DFT results

HSE06 with spin–orbit coupling gives AsCu3S3Se [Cm, no. 8] a largest principal hole effective mass of 1.5 m_e, a hole density-of-states effective mass of 0.85 m_e and an effective valence band density of states (300 K) of 2e+19 cm⁻³.

In experiments on Rb2PdCl6 (Fm-3m), the volume is 27.69 Å³/atom (diffraction). r²SCAN+rVV10 gives vacancy-ordered double perovskite rubidium hexachloropalladate(IV) [Fm-3m, no. 225] a volume of 26 Å³ per atom.

r²SCAN+rVV10 gives La6ScSe8 [Fm-3m] a compression modulus of 67 GPa.

DFT-HSE06 gives ClSTm [Pmmn, no. 59] (remark: 4f levels left out) a calculated band gap of 3.9 eV.

DFT-r2SCAN gives Hf4Pd3Rh [Pm, no. 6] a plasma energy ħω_p of 3.10 eV, an rms Fermi velocity ⟨v_F²⟩^(1/2) of 3.12 ×10⁵ m/s, a ρ0 × λ of 17.2 ×10⁻¹⁶ Ω m², a min. plasma freq. of 3.08 eV, a Drude plasma energy (maximum over directions) of 3.12 eV and a ρλ product along the best axis of 16.6 ×10⁻¹⁶ Ω m².

DFT-r2SCAN gives Au2Ca3PdSn3 [P-62m, no. 189] a Fermi-level DOS projected onto Ca 3d orbitals (per eV per Ca atom) of 0.56, a Fermi-level DOS projected onto Pd 4d orbitals (per eV per Pd atom) of 0.26, a Fermi-level DOS projected onto Au 5d orbitals (per eV per Au atom) of 0.071, a Fermi-level DOS projected onto Sn 5s orbitals (per eV per Sn atom) of 0.070 and a Fermi-level DOS projected onto Sn 5p orbitals (per eV per Sn atom) of 0.61.

DFT-r2SCAN predicts that Ir3RuSi4Zr2 [P-4m2, no. 115] has a Vzz at the Zr nucleus of 2.76 ×10²¹ V/m², a ηQ(Zr) of 0.15, a Zr NQCC (absolute value) of 11.7 MHz, a frequency of the uppermost Zr NQR line of 3.50 MHz, a Vzz at the Ru nucleus of 7.32 ×10²¹ V/m² and a ηQ(Ru) of 0.00.

r²SCAN+rVV10 gives C16H12Ag2N8 [P-1, no. 2] an elastic modulus c44 of 6.6 GPa, an elastic modulus c55 of 11.3 GPa, an elastic modulus c66 of 8.3 GPa, an elastic modulus c14 of 3.0 GPa, an elastic modulus c15 of -8.3 GPa and an elastic modulus c16 of -2.9 GPa.